cubic BaNbO6SrTi (space group F-43m) was studied in MACE-MPA-0 (machine-learned potential), where its volume equals 13.4 A^3/atom.
Within DFT-LDA, rock-salt SY is found to have a volume of 19.7 A^3/atom. As measured, it has a volume of 20.65 Å³/atom (diffraction).
PdTe2 (space group Pa-3) was studied in r2SCAN meta-GGA, where its volume equals 24.7 A^3/atom. When PdTe2 (P-3m1) is measured, the volume is 23.90 Å³/atom (113 K, diffraction).
Within DFT (PBEsol), orthorhombic Ge4TiV (space group F222) is found to have a volume of 14.8 A^3/atom.
Within MACE-MPA-0 (machine-learned potential), chalcopyrite CdP2Sn (space group I-42d) is found to have a volume of 26.3 A^3/atom.
Ti2TaVGe4Si4 (space group C222) was studied in PET-OMat-S (machine-learned potential), where its volume equals 14.9 A^3/atom.
Sn2GeSiO8 (space group Pm) was studied in DFT (PBEsol), where its volume equals 10.4 A^3/atom.
Within rev-vdW-DF2, CdCl2-type NiI2 (space group R-3m) (remark: not the ground state) is found to have a volume of 28.9 A^3/atom.
Within PET-OMat-S (machine-learned potential), Sn2Si3CGe4 (space group Cm) is found to have a volume of 21.7 A^3/atom.
orthorhombic NbO4Sc (space group Pmn2_1) was studied in PET-OMAD-S+D3(BJ) (machine-learned potential), where its volume equals 11.1 A^3/atom.
Within GFN1-xTB (tight binding), cubic ordered AlSb0.25As0.75 (space group P-43m) is found to have a volume of 22.6 A^3/atom.
MgZnTe2 (space group R3m) was studied in r2SCAN meta-GGA, where its volume equals 31.1 A^3/atom.
Within r2SCAN meta-GGA, tetragonal GaInTe5 (space group I-4) is found to have a volume of 34.4 A^3/atom.
Within EAM (force field), orthorhombic Co3Fe2Ni2Pt (space group Fmm2) is found to have a volume of 11.2 A^3/atom.
InGaSbAs (space group R3m) was studied in r2SCAN meta-GGA, where its volume equals 28.9 A^3/atom.
roquesite (CuInS2) was studied in r2SCAN meta-GGA, where its volume equals 21.2 A^3/atom. In experiments on CuInS2 (I-42d), the volume is 21.22 Å³/atom (diffraction).